Computed values

ScInO3 (#148); SevenNet-0 (machine-learned potential); volume 12.6 Å³/atom
Ta2NbW3 (#65), under biaxial strain of -1% in the (001) plane; GGA-PBEsol; volume 16.3 Å³/atom
ZrN (#194); PET-OMat-S (machine-learned potential); volume 12.6 Å³/atom; vs observed: ZrN (Fm-3m): volume 11.99 Å³/atom (diffraction)
WMo3N4 (#43); GGA-PBE; volume 10.1 Å³/atom
Al2AsSb (#115), under biaxial strain of +2% in the (001) plane; GGA-PBEsol; volume 26.4 Å³/atom
body-centered cubic Pb; GGA-PBEsol; volume 29.9 Å³/atom; vs observed: Pb (Fm-3m): volume 30.32 Å³/atom (diffraction)
NbSiC2 (#46); GGA-PBE; volume 12.4 Å³/atom
CsInHf2O6 (#123), under 9 GPa; MACE-MPA-0 (machine-learned potential); volume 13.7 Å³/atom
BaSrTi2O6 (#123), P4/mmm ordering, 33% unlike pairs; PET-OMat-S+D3(BJ) (machine-learned potential); volume 12.4 Å³/atom
SbGaAs2 (#115); PET-MAD-S 1.6 (machine-learned potential); volume 28.0 Å³/atom
Cd7Sb (#123); GGA-PBEsol; volume 22.1 Å³/atom
Li6O2ClBr (P4/mmm), +2% biaxial strain in the (001) plane; GGA-PBEsol; volume 12.1 Å³/atom
TaRu3 (Pm-3m), +0.5% uniaxial strain along [110]; LAK; volume 15.2 Å³/atom
Zr2MoN3 (#164); PET-OMAD-S (machine-learned potential); volume 11.1 Å³/atom
L12 Ag3Au (#221); AM05; volume 16.9 Å³/atom
Gd2Ru3Tl9 (#63); PBE+U; volume 23.6 Å³/atom